Simulation summary

ordered TaW0.75Mo0.25 (Pmmm, no. 47) by r²SCAN → unit-cell parameter a 3.223 Å, unit-cell parameter b 4.560 Å, length of lattice vector c 9.116 Å
NbFeRh6 (P4/mmm, no. 123) by r²SCAN → unit-cell parameter a 5.414 Å, length of lattice vector c 3.820 Å
RhNbSe2Te2 (Pm, no. 6), point defect S_Se (next to 2 Nb and 1 Rh), 1 in 8 by rev-vdW-DF2 → unit-cell parameter a 6.155 Å, unit-cell parameter b 3.642 Å, length of lattice vector c 6.336 Å, doped-site bond distance d_avg, averaged over the 3 nearest neighbours 2.433 Å, relative change in volume per atom -0.504 %
Ta2VN3 (P-6m2, no. 187) by r²SCAN → unit-cell parameter a 2.889 Å, length of lattice vector c 8.414 Å
MgWPt2 (P4/mmm, no. 123), point defect Pb_Mg, 1 in 8 by r²SCAN → unit-cell parameter a 2.808 Å, length of lattice vector c 7.970 Å, doped-site bond distance d_avg, averaged over the 12 nearest neighbours 2.890 Å, relative change in volume per atom 1.683 %
HfPtNiZn (I-4m2), Zr substituting for Hf, 1 in 8 by r²SCAN → unit-cell parameter a 3.989 Å, length of lattice vector c 7.477 Å, doped-site bond distance d_avg, averaged over the 12 nearest neighbours 2.773 Å, relative change in volume per atom 0.244 %
Ti5S4 (I4/m, no. 87), point defect Se_S, 1 in 12 by r²SCAN → unit-cell parameter a 9.409 Å, length of lattice vector c 3.375 Å, doped-site bond distance d_avg, averaged over the 6 nearest neighbours 2.599 Å, relative change in volume per atom 0.870 %
Zr2Sn4S5ClSe6 (P3m1), middle pair by r2SCAN+D3(BJ) → unit-cell parameter a 7.501 Å, length of lattice vector c 18.30 Å, minimum distance between the two chlorine atoms 6.168 Å
1T-titanium diselenide by r2SCAN+D3(BJ) → unit-cell parameter a 3.534 Å, length of lattice vector c 6.047 Å; vs experiment: a = 3.535, c = 6.004 Å (octahedral)
RhGa4Al (I4/mcm, no. 140) by r²SCAN → unit-cell parameter a 6.390 Å, length of lattice vector c 9.659 Å
Cu2SnTe3 (Cm, no. 8) by r²SCAN → unit-cell parameter a 7.483 Å, unit-cell parameter b 12.98 Å, length of lattice vector c 4.363 Å
Sr4Bi2O (I4mm, no. 107) by r²SCAN → unit-cell parameter a 5.022 Å, length of lattice vector c 17.68 Å, mass per unit volume 5.843 g/cm3, average nearest-neighbor distance ⟨dNN⟩ 2.906 Å, closest atom–atom distance 2.518 Å
MnFe3Ni8 (F222, no. 22), point defect Mo_Fe (next to 12 Ni), 1 in 9 by r²SCAN → unit-cell parameter a 4.984 Å, unit-cell parameter b 7.203 Å, length of lattice vector c 15.01 Å, doped-site bond distance d_avg, averaged over the 12 nearest neighbours 2.532 Å, relative change in volume per atom 0.879 %
WMo4Rh5 (P4/mmm), Pd substituting for Rh (site 3 of 3), 10% Pd by r²SCAN → unit-cell parameter a 2.726 Å, length of lattice vector c 19.60 Å, doped-site bond distance d_avg, averaged over the 12 nearest neighbours 2.760 Å, relative change in volume per atom 0.297 %
zinc-blende boron nitride by r²SCAN → unit-cell parameter a 3.613 Å; vs experiment: a = 3.615 Å (zincblende, 298 K)
BaSi2 (barium disilicide) (P4332, no. 212), point defect Ga_Si, 12.5% Ga by r²SCAN → unit-cell parameter a 6.766 Å, relative change in volume per atom 1.351 %
fluorite plutonium dioxide, point defect P_O, 3.12% P by GGA-PBEsol → unit-cell parameter a 5.350 Å, doped-site bond distance d_avg, averaged over the 4 nearest neighbours 2.501 Å, relative change in volume per atom 1.955 %
SnPtS2Se2 (C2) by r²SCAN → unit-cell parameter a 8.348 Å, unit-cell parameter b 8.743 Å, length of lattice vector c 4.997 Å
Ba3Ga2Ge2 (Immm, no. 71), point defect Zn_Ga, 1 in 10 by r²SCAN → unit-cell parameter a 4.344 Å, unit-cell parameter b 5.074 Å, length of lattice vector c 19.86 Å, doped-site bond distance d_avg, averaged over the 3 nearest neighbours 2.551 Å, relative change in volume per atom 0.158 %
alpha-magnesium sesquicarbide by r²SCAN → unit-cell parameter a 5.259 Å, unit-cell parameter b 6.392 Å, length of lattice vector c 3.711 Å; vs experiment: a = 5.279 Å (powder X-ray diffraction, on the paper's own axes)
Sc6CoAg2 (Amm2) by r²SCAN → unit-cell parameter a 3.407 Å, unit-cell parameter b 14.21 Å, length of lattice vector c 7.768 Å
Sc3S2 (R-3c, no. 167) by r²SCAN → unit-cell parameter a 6.231 Å, length of lattice vector c 17.77 Å, mass per unit volume 3.319 g/cm3, average nearest-neighbor distance ⟨dNN⟩ 2.510 Å, closest atom–atom distance 2.510 Å
PtSi3P2 (P1), B substituting for Si (site 1 of 6), 16.7% B by r²SCAN → unit-cell parameter a 4.707 Å, unit-cell parameter b 5.473 Å, length of lattice vector c 7.912 Å, doped-site bond distance d_avg, averaged over the 4 nearest neighbours 2.072 Å, relative change in volume per atom -5.835 %
WMo3Se7Te (P3m1), In substituting for W, 1 in 4 by r2SCAN+D3(BJ) → unit-cell parameter a 3.367 Å, length of lattice vector c 26.18 Å, doped-site bond distance d_avg, averaged over the 6 nearest neighbours 2.649 Å, relative change in volume per atom 1.788 %